First-principles data

| Formula | Space group | experiment | Method | Volume [Å³/atom] |
|---|---|---|---|---|
| La5Bi3I | P63/mcm, No. 193 | - | DFT (PBE) | 33.0 |
| natisite-type lithium titanium silicate | - | - | HSE06 hybrid DFT | 10.1 |
| KBa2Te3 | C2/m, No. 12 | - | r²SCAN+rVV10 | 41.4 |
| CsGaS2 | Fddd, No. 70 | CsGaS2 (C2/c): volume = 30.83 Å³/atom (diffraction) | DFT (PBE) | 33.2 |
| IrHS2 | Pnnm, No. 58 | - | r2SCAN meta-GGA | 13.5 |
| CsLi3ICl3 | P-62c | - | DFT (PBE) | 34.6 |
| Ca2SbI | Pnma | - | r2SCAN meta-GGA | 34.2 |
| EuIrSi | I41md, No. 109 | - | r2SCAN meta-GGA | 20.9 |